Formula, Symmetry, System, Theory, Calculated Eg (direct) [eV], measured
ordered Ga0.5Al0.5As0.5Sb0.5, "R3m, #160", -, HSE06@PBE, 1.023, -
Cd6ZnSeTe6, Cm, -, DFT-PBE, 0.543, -
rutile magnesium difluoride, -, "ε_biax = +1% in the (001) plane, all other strains zero", DFT (LDA), 6.604, unstrained MgF2 (P42/mnm): band gap 12.4 eV (reflectance)
Ca3SbN, "Pm-3m, #221", uniaxially strained by -1% along [110], DFT-PBE, 0.377, -
La3YO6, "Pm, #6", biaxially strained by -0.5% in the (001) plane, BLYP, 3.946, -
indium(II) sulfide, -, "two-dimensional structure, εxx = +4.5%, other strain components zero, x ∥ shortest lattice vector", DFT (LDA), 1.487, -
CdMgS2, R3m, +0.5% biaxial strain in the (0001) plane, GLLB-SC, 3.487, -
aluminium antimonide, -, biaxially strained by -3.6% in the (001) plane, DFT-r2SCAN, 2.165, "unstrained AlSb (zincblende, F-43m): smallest direct gap 2.3 eV (295 K, critical point E0, electroreflectance)"
half-Heusler TiPtGe, "F-43m, #216", uniaxially strained by +1.6% along [001], r²SCANh, 2.465, -
PbHgS2, "R3m, #160", -, RPBE, 0.942, -
magnesium metaniobate, "P2/c, #13", -, HSE06@PBE, 2.702, "MgNb2O6 (Pbcn): optical gap 4.2 eV (single crystal, 15 K, optical absorption edge)"
NaSnP, "P63mc, #186", biaxially strained by +2% in the (10-10) plane, DFT-PBE, 0.915, -